First-principles data

* orthorhombic CaB2C6 (space group #66): r²SCAN average volume per atom 11.5 Å³ per atom
* In6WO12 (space group R-3): HSE06 average volume per atom 12.3 Å³ per atom [lab value: volume 12.19 Å³/atom (diffraction)]
* AgVP2Se6 (space group P1): r2SCAN+rVV10 average volume per atom 23.5 Å³ per atom [lab value: AgVP2Se6 (C2): volume 23.35 Å³/atom (diffraction)]
* YPtAs (space group P63/mmc): r2SCAN+rVV10 average volume per atom 19.9 Å³ per atom
* monoclinic Sc6Se2S3 (space group #12): r²SCAN average volume per atom 19.8 Å³ per atom
* hexagonal AlTiZr (space group #194): r2SCAN+rVV10 average volume per atom 18.4 Å³ per atom
* thiourea (CH4N2S) (space group #62): r2SCAN+rVV10 average volume per atom 10.4 Å³ per atom [lab value: volume 11.27 Å³/atom (diffraction)]
* tetragonal In2Mg4N (space group #141): r²SCAN average volume per atom 18.1 Å³ per atom
* tetragonal Ga2Mg4N (space group #141): r²SCAN average volume per atom 16.1 Å³ per atom
* triclinic TaBe8Cd31Te40 (space group #1): r2SCAN+rVV10 average volume per atom 31.6 Å³ per atom
* cubic Be32Se31Cl (space group #215): r²SCAN average volume per atom 17.2 Å³ per atom
* orthorhombic GaDy (space group #63): r2SCAN+rVV10 average volume per atom 23.3 Å³ per atom [lab value: volume 24.02 Å³/atom (diffraction)]
* Hf2CSe MAX phase: r2SCAN+rVV10 average volume per atom 15.7 Å³ per atom
* tetragonal Sn2Cu4Sr (space group #140): r²SCAN average volume per atom 18.5 Å³ per atom
* orthorhombic GaLa3Se2 (space group #71): r2SCAN+rVV10 average volume per atom 29.2 Å³ per atom
* monoclinic Cd4SiSe6 (space group #9): r2SCAN+rVV10 average volume per atom 26.0 Å³ per atom [lab value: volume 25.83 Å³/atom (diffraction)]